Computed values

[r2SCAN] Zn2SeTe in P3m1, #156, at 0.5 GPa (remark: without LO-TO splitting): ω_max(Γ) = 234 cm^-1
[SOGGA] GaB3Sb2As2 in Cm, #8 (remark: without LO-TO splitting): ω_max(Γ) = 643 cm^-1
[PET-OMAD-S+D3(BJ) (machine-learned potential)] AlGa2NP2 in I-4m2, #119 (remark: without LO-TO splitting): ω_max(Γ) = 522 cm^-1
[r2SCAN] stannite CdCu2GeSe4 in I-42m, #121, +1.6% uniaxial strain along [100], other dimensions held (remark: without LO-TO splitting): ω_max(Γ) = 257 cm^-1 [lab value: unstrained CdCu2GeSe4 (Pmn21): highest zone-centre phonon = 277 cm⁻¹ (powder, 295 K, micro-Raman)]
[PET-MAD-S 1.6 (machine-learned potential)] TaB in Cmcm (remark: without LO-TO splitting): ω_max(Γ) = 634 cm^-1
[PBEsol] SnAg2BaS2Se2 in C2, #5, -1% biaxial strain in the (001) plane (remark: without LO-TO splitting): ω_max(Γ) = 333 cm^-1
[vdW-DF3-opt2] AsSeBr in P21/m (remark: without LO-TO splitting): ω_max(Γ) = 250 cm^-1
[r2SCAN] AuAgBaF6 in C2, #5, +4.5% shear strain between [001] and [010] (remark: without LO-TO splitting): ω_max(Γ) = 600 cm^-1
[PBEsol] AlScN2 in R-3m, #166, -1.6% uniaxial strain along [11-20] (remark: without LO-TO splitting): ω_max(Γ) = 690 cm^-1
[r2SCAN] GaTlMg2Li2O6 in C2, #5, -0.75% biaxial strain in the (001) plane (remark: without LO-TO splitting): ω_max(Γ) = 607 cm^-1
[PBEsol] HfSc2SrO6 in R-3, #148 (remark: without LO-TO splitting): ω_max(Γ) = 625 cm^-1
[PBEsol] SrIn5 in F-43m (remark: without LO-TO splitting): ω_max(Γ) = 176 cm^-1
[PBEsol] LiNaCsP in R3m, #160 (remark: without LO-TO splitting): ω_max(Γ) = 330 cm^-1
[rVV10] Bi2Pb3S6 in R-3m, #166, on the lattice of Pb3Bi2Se6 (remark: without LO-TO splitting): ω_max(Γ) = 220 cm^-1
[LDA] Li2CuAsS4 in I-42m (remark: without LO-TO splitting): ω_max(Γ) = 445 cm^-1
[HSE06] PbZnAg2S4 in I-42m, #121, at 3 GPa (remark: without LO-TO splitting): ω_max(Γ) = 326 cm^-1